Calculated properties

MACE-MPA-0 (machine-learned potential) gives trigonal Ca3Al3Si2TaO14 (#150) an atomic volume of 12.3 A^3/atom.
SevenNet-0+D3(BJ) (machine-learned potential) gives triclinic C6H6N4O2 (#2) (ε_biax = -2% in the (100) plane) an atomic volume of 9.1 A^3/atom. Experiment gives unstrained C6H6N4O2 (P-1) a volume of 9.31 Å³/atom (153 K, diffraction).
r2SCAN+rVV10 gives orthorhombic Mo3WS2Te6 (#44) (ε_biax = +1.5% in the (010) plane) an atomic volume of 24.6 A^3/atom.
DFT (PBEsol) gives tetragonal GeSnSTe (#123) an atomic volume of 25.3 A^3/atom.
hybrid DFT (HSE06) predicts that tetragonal Ag2Sr2SeTeF2 (#99) has an atomic volume of 21.6 A^3/atom.
DFT (PBEsol) predicts that trigonal CuNi (#156) (under 4 GPa pressure) has an atomic volume of 10.6 A^3/atom.
DFT (r2SCAN) gives orthorhombic CSi5 (#21) (ε_biax = +4.5% in the (010) plane) an atomic volume of 17.2 A^3/atom.
TPSS predicts that tetragonal GaPt5As (#123) has an atomic volume of 15.8 A^3/atom.
PET-OMat-S (machine-learned potential) gives tetragonal RuCs2Cl5Br (#107) (+1.5% uniaxial deformation along [100]) an atomic volume of 33.5 A^3/atom.
PET-OMat-S (machine-learned potential) gives tetragonal Ga2PdRh2MnTi2 (#115) an atomic volume of 14.1 A^3/atom.
DFT (PBEsol) predicts that monoclinic InCu6Y6Ge2 (#12) has an atomic volume of 19.5 A^3/atom.
DFT (r2SCAN) gives hexagonal Hf4C2AsSe (#187) (ε_biax = -0.75% in the (0001) plane) an atomic volume of 15.6 A^3/atom.
SevenNet-0 (machine-learned potential) gives rhombohedral Sn2SrBaF12 (#166) an atomic volume of 15.1 A^3/atom.
DFT (PBEsol) gives tetragonal In5CoY (#123) an atomic volume of 21.3 A^3/atom.
MS-PBEl gives monoclinic GaPt4Y4 (#12) an atomic volume of 21.6 A^3/atom.
DFT (r2SCAN) gives cubic In7Te (#225) (+1.5% uniaxial deformation along [110]) (remark: doubtful: the k-mesh, or the interpolation on it, may be too coarse) an atomic volume of 27.9 A^3/atom.
DFT (r2SCAN) gives rhombohedral Al3GaBAs5 (#160) (ordered, space group R3m, 14% unlike pairs) an atomic volume of 21.1 A^3/atom.
DFT (PBEsol) gives tetragonal AlHgZr2 (#139) an atomic volume of 19.6 A^3/atom.
PET-OMat-S (machine-learned potential) gives tetragonal GaInCuAgSe4 (#82) (ε_biax = +1% in the (100) plane) an atomic volume of 25.7 A^3/atom.
DFT (r2SCAN) predicts that ScZr2Rh4Zn (R-3m) has an atomic volume of 16.3 A^3/atom.
r2SCAN+D4 predicts that Be2Zn3Te5 (R3m) has an atomic volume of 25.9 A^3/atom.
rVV10 gives tetragonal SnAlCuSe4 (#82) an atomic volume of 25.7 A^3/atom.
DFT (PBEsol) predicts that rhombohedral Zn2Hg2MgTe5 (#160) (ordered, space group R3m, 43% unlike pairs) has an atomic volume of 31.6 A^3/atom.
DFT (PBEsol) gives orthorhombic ordered Sn0.4Ge0.3Si0.3 (#44) an atomic volume of 26.3 A^3/atom.
r2SCAN+D3(BJ) gives monoclinic AsSe (#14) (under 2 GPa pressure) an atomic volume of 24.2 A^3/atom. Experimentally, AsSe (P21/c) at ambient pressure has a volume of 26.68 Å³/atom (diffraction).
hybrid DFT (HSE06) predicts that tetragonal FeSn2Te2F2 (#115) (remark: doubtful: the cell isn't fully relaxed) has an atomic volume of 23.3 A^3/atom.
DFT (PBEsol) predicts that La6IrO12 (R-3) (+2% biaxial strain in the (0001) plane) has an atomic volume of 16.0 A^3/atom.
SevenNet-0 (machine-learned potential) gives cubic HfSTe (#216) an atomic volume of 28.5 A^3/atom.
DFT (PBEsol) predicts that tetragonal Ni2P (#140) has an atomic volume of 11.2 A^3/atom. Experimentally, Ni2P (P-62m) has a volume of 11.17 Å³/atom (diffraction).
PET-MAD-S 1.6 (machine-learned potential) gives tetragonal Al8NiCoRh6 (#139) (ε_biax = +3% in the (001) plane) an atomic volume of 13.4 A^3/atom.
DFT (r2SCAN) predicts that rhombohedral Pt3Al3Ti2 (#166) has an atomic volume of 15.2 A^3/atom.
MACE-MPA-0 (machine-learned potential) predicts that cubic antiperovskite Ca3GeO (Pm-3m) (at 2 GPa) has an atomic volume of 21.2 A^3/atom. In experiments on Ca3GeO (Pm-3m) at ambient pressure, the volume is 21.14 Å³/atom (diffraction).